[DFT (PBEsol)] AlGaO3 (space group Pm): density = 4.963 g/cm³, mean distance to the nearest neighbour = 1.895 Å, lattice constant a = 5.352 Å, lattice constant b = 3.081 Å, lattice constant c = 6.137 Å, β of the conventional cell = 106.9 °
[DFT (PBE)] Al3CuPt(11-20) (space group No. 156), 8.4 Å slab (remark: doubtful: it includes the strain energy of another functional's geometry): surface energy = 1.1 J/m²
[r²SCAN+D3(BJ)] Bi2Sb4Te9 (space group No. 8): mean electron mass = 0.12 electron masses
[DFT (PBEsol)] zinc blende ZnS (space group No. 216), Br_{S} defect, doped with 6.25% bromine: lattice constant a = 5.411 Å, mean distance from the doped site to its 4 nearest neighbours = 2.630 Å, change in volume per atom = 3.156 %
[DFT (PBEsol)] Cu2GeSe4(1 0 1) (space group No. 121), 14.3 Å slab: work function = 5.4 eV
[HSE06 hybrid DFT] CuPt-ordered In2PAs(11-20) (space group No. 160), 6.3 Å slab: ionization potential = 5.4 eV
[DFT-LDA] Pb3GeSi3C5 (space group P3m1), neutral Pb vacancy (site 1 of 3), 36-atom cell (remark: doubtful: the moment doesn't fit the electron count, so bands are partly filled on this k-mesh): net spin moment of the cell = 2.75 μB, largest spin moment on one atom = 0.813 μB
[PET-MAD-S 1.6+D3(BJ) (machine-learned potential)] chalcopyrite GaCuSe2, neutral Ga_{Cu} defect, supercell size: 32 atoms, reference: pure elements: defect formation energy = 1.0 eV
[r2SCAN meta-GGA] Ga2AlInO6 (space group No. 1), neutral H_{i} defect, cell size N_atoms = 30: largest shift of a host atom = 0.249 Å
[PET-MAD-S 1.6 (machine-learned potential)] MoW2TaN4 (space group No. 156): volume = 10 Å³ per atom
[r²SCAN+D3(BJ)] 4H-SnS2 (space group No. 186): calculated band gap = 1.4 eV [measured: band gap 2.22 eV (4-layer polytype, optical absorption)]
[HSE06@PBE] NaTlF2(11-20) (space group No. 166), 3.5 Å slab: calculated smallest direct gap = 5.258 eV